Compound	Space group	System	Method	Remark	Result	measured
tetragonal SrPd4Si2	P42/mnm	(001) surface, 5.6-Å-thick slab	DFT (r2SCAN)	-	work function 3.72 eV	-
monoclinic K2LiBP2	C2/m	-	hybrid DFT (HSE06)	-	computed band gap 2.38 eV	-
Sr2IrPt3Ge4	P-4m2	-	r2SCAN+SOC	-	density of states within about 0.4 eV of the Fermi level 0.420 states/eV per atom	-
In2Sb2Se3Te3	C2/m	-	PET-OMat-S (machine-learned potential)	doubtful: it includes the strain energy of another functional's geometry	energy of formation -0.26 eV per atom	-
Ti6Al7	R-3m	neutral Ti vacancy (16-fold site), 52-atom cell, Ti-rich	hybrid DFT (HSE06)	doubtful: it includes the strain energy of another functional's geometry	defect formation energy 2.86 eV	-
Cd2GeAs4	Pnma	-	r2SCAN+rVV10	-	energy of formation -0.13 eV per atom	-
tetragonal Ti3Pd4	I4/mmm	(001) surface, 10.2-Å-thick slab	r2SCAN+SOC	doubtful: it includes the strain energy of another functional's geometry	surface energy 2.22 J/m²	-
Mo3Al2C	P4132	Na substituting for Mo, 1 in 12	DFT (PBEsol)	-	density of states within about 0.4 eV of the Fermi level 0.540 states/eV per atom	-
Ti6Ga2N	P4/mmm	neutral Ga-on-Ti antisite (14-fold site), 36-atom cell, from the pure elements	DFT (PBEsol)	-	defect formation energy 2.43 eV	-
orthorhombic MgZrRh	Pnma	Cu-on-Rh substitution (Cu(Rh)), 1-in-8 replacement	optB88-vdW	doubtful: it includes the strain energy of another functional's geometry	substitution energy 1.42 eV	-
triclinic ordered Y6PbAs3.5Sb3.5	P-1	near configuration	DFT (r2SCAN)	-	density of states within about 0.4 eV of the Fermi level 0.283 states/eV per atom; interaction energy of the pair (negative for attraction) -0.010 eV	-
monoclinic Mg5CuO6	C2/m	Au-on-Cu substitution (Au(Cu)), 1-in-4 replacement	DFT (r2SCAN)	-	largest spin moment on one atom 0.668 μB	-
monoclinic ordered GaSb0.5As0.5	Cm	-	DFT (r2SCAN)	-	volume 25.7 Å³ per atom	-
hexagonal CaAg6Ga4	P-6m2	Pt-on-Ag substitution (Pt(Ag)) (10-fold site), 1-in-18 replacement	r2SCAN+rVV10	doubtful: it includes the strain energy of another functional's geometry	substitution energy -1.31 eV	-
stannite-type Cu2CoGeS4	-	Al-on-Ge substitution (Al(Ge)), 1-in-4 replacement	DFT (r2SCAN)	not the ground state	lattice constant a 5.238 Å; lattice constant c 10.56 Å; mean distance from the doped site to its 4 nearest neighbours 2.263 Å; change in volume per atom -0.210 %	-
tetragonal HfTiCu3	P4/nmm	Ta-on-Hf substitution (Ta(Hf)), 1-in-8 replacement	DFT (PBEsol)	-	density of states within about 0.4 eV of the Fermi level 0.501 states/eV per atom	-
cubic ZrAu2Ga	Fm-3m	-	HISS	doubtful	density of states within about 0.2 eV of the Fermi level 0.263 states/eV per atom; mean Fermi velocity 9.249 10⁵ m/s	-
cubic MgScRhPt	F-43m	neutral Sc antisite on the Rh site (Sc(Rh)), 32-atom supercell, referenced to the pure elements	PET-OMat-S (machine-learned potential)	-	defect formation energy 1.76 eV	-
CsI2Br	Pnma	(001) surface, 14.5 Å film	PBEsol+D3(BJ)	-	ionization potential 5.94 eV	-
rhombohedral Sc8As3PSe4	R-3m	-	DFT (LDA)	-	density of states within about 0.4 eV of the Fermi level 0.424 states/eV per atom	-
rhombohedral Ti2InS	R3m	(11-20) surface, 8.4-Å-thick slab	DFT (PBEsol)	-	mean distance to the nearest neighbour 2.428 Å; distance between the film's outermost nuclei 7.481 Å; shortest distance between two atoms 2.276 Å	-
Sc3RhGa3Si2	P-62m	(10-10) surface, 11.3 Å film	hybrid DFT (HSE06)	doubtful: it includes the strain energy of another functional's geometry	surface energy 1.42 J/m²	-
LaVO4	P4/nbm	(100) surface, 11.5 Å film	PET-OMAD-S (machine-learned potential)	-	surface energy 0.20 J/m²	-
orthorhombic ScOBr	Pmmn	atomically thin sheet, 1 monolayer	r2SCAN+D3(BJ)-ATM	-	ionization potential 7.61 eV	-
orthorhombic Ti2FePtSb2	Fdd2	Si-on-Sb substitution (Si(Sb)), 1-in-8 replacement	DFT (PBEsol)	-	substitution energy 0.16 eV	-
tetragonal Pd15CuIn4	P4/mmm	neutral Pd vacancy defect (Vac(Pd)) (site 6 of 6), periodic cell with 40 atoms	DFT (r2SCAN)	-	density of states within about 0.4 eV of the Fermi level 0.719 states/eV per atom	-
tetragonal Ir3Rh	P4/mmm	neutral Ir vacancy defect (Vac(Ir)) (next to 8 Ir and 4 Rh), periodic cell with 32 atoms	r2SCAN+SOC	-	density of states within about 0.4 eV of the Fermi level 1.002 states/eV per atom	-
triclinic RuSi4P4	P1	Sn-on-P substitution (Sn(P)) (site 4 of 4), 1-in-24 replacement	hybrid DFT (HSE06)	-	computed widest gap near the Fermi level 1.545 eV; computed gap between filled and empty levels 0.000 eV	undoped RuSi4P4 (P1): optical gap 1.9 eV (at an unstated temperature, by diffuse reflectance)
SnGe4Si	P1	neutral Sn vacancy (next to 4 Ge), 24-atom cell	SCAN	-	density of states within about 0.4 eV of the Fermi level 0.153 states/eV per atom	-
orthorhombic Y2PtZn3	Pmm2	Al-on-Zn substitution (Al(Zn)) (next to 2 Pt and 1 Zn), 1-in-24 replacement	hybrid DFT (HSE06)	doubtful: it includes the strain energy of another functional's geometry	substitution energy -0.34 eV	-
Bi5SbS3Te6	-	neutral Bi antisite on the S site (Bi(S)) (site 2 of 3) in a sheet, periodic cell with 30 atoms	hybrid DFT (HSE06)	doubtful: a missing or small moment may come from starting with too little spin, or none	work function 5.54 eV	-
orthorhombic KPbF2Br	Cmcm	(100) surface, 5.9-Å-thick slab	hybrid DFT (HSE06)	-	mean distance to the nearest neighbour 2.553 Å; distance between the film's outermost nuclei 6.778 Å; shortest distance between two atoms 2.243 Å	-